First-principles data

Task: estimate the OFR2 result for VSiC2 (No. 156) (remark: doubtful: it includes the strain energy of another functional's geometry).
Answer: formation energy -0.05 eV per atom

Q: What does HSE give for PbAs2O2F8 (No. 2) (remark: doubtful: it includes the strain energy of another functional's geometry)?
A: The formation energy is -1.92 eV per atom.

Q: What does HSE give for Ti5NbRu6 (Immm) (remark: doubtful: it includes the strain energy of another functional's geometry)?
A: The formation energy is -0.91 eV per atom.

Q: What does r²SCAN give for Cu4AgSn (No. 5)?
A: The formation energy is 0.09 eV per atom.

Task: estimate the r²SCAN result for KNa2VO4 (I-42m).
Answer: formation energy -2.40 eV per atom

Q: What does r²SCAN give for ZrVSi2O7 (No. 5) (FM state)?
A: The formation energy is -3.09 eV per atom.

Task: estimate the PET-OMat-S (machine-learned potential) result for AuPd5Sn6 (No. 164).
Answer: formation energy -0.45 eV per atom

Task: estimate the MACE-MPA-0 (machine-learned potential) result for Pb3Nb2HfO9 (No. 164).
Answer: formation energy -2.27 eV per atom

Task: estimate the r²SCAN result for Mg2Pd5P2 (No. 123).
Answer: formation energy -0.68 eV per atom

Q: What does PET-MAD-S 1.6 (machine-learned potential) give for A15 V3Sb?
A: The formation energy is -0.26 eV per atom.

Task: estimate the LDA result for PbGeSeO6 (No. 149).
Answer: formation energy -1.48 eV per atom

Task: estimate the PET-OMAD-S (machine-learned potential) result for Al2Ga2BP5 (No. 160) (R3m-ordered, unlike-pair fraction 14%).
Answer: formation energy -0.32 eV per atom

Q: What does HSE06+D3(BJ) give for C10Br8 (P21/c) (remark: doubtful: it includes the strain energy of another functional's geometry)?
A: The formation energy is 0.14 eV per atom.

When Fe3Se4 (C2/m) is measured, the formation enthalpy is -235 kJ/mol (powder, 298.15 K, assessed thermochemical data).
Q: What does optB86b-vdW give for Fe3Se4 (Fd-3m) (remark: not the ground state; doubtful: it includes the strain energy of another functional's geometry)?
A: The formation energy is -0.09 eV per atom.

Task: estimate the GGA-PBEsol result for Sn2Cd3SeTe4 (No. 8).
Answer: formation energy -0.23 eV per atom

Task: estimate the rVV10 result for VPtSe2Te2 (No. 164).
Answer: formation energy -0.30 eV per atom

Task: estimate the HSE result for K2PbF2I4 (No. 139).
Answer: formation energy -1.36 eV per atom

Task: estimate the r²SCAN result for Ti3GaN2 (No. 194).
Answer: formation energy -1.53 eV per atom

Q: What does HSE give for HgZn4S2Te3 (No. 8)?
A: The formation energy is -0.61 eV per atom.

Q: What does SevenNet-0 (machine-learned potential) give for Mn2AlGa (No. 123)?
A: The formation energy is -0.24 eV per atom.

Task: estimate the PET-OMat-S (machine-learned potential) result for WPt3 (No. 223).
Answer: formation energy -0.13 eV per atom

Q: What does GGA-PBEsol give for Pb3ZnSTe3 (No. 160)?
A: The formation energy is -0.22 eV per atom.

Q: What does HSE give for AgCuSnTe3 (P21/m) (remark: doubtful: it includes the strain energy of another functional's geometry)?
A: The formation energy is -0.10 eV per atom.

Q: What does WC give for AgCo (No. 123)?
A: The formation energy is 0.47 eV per atom.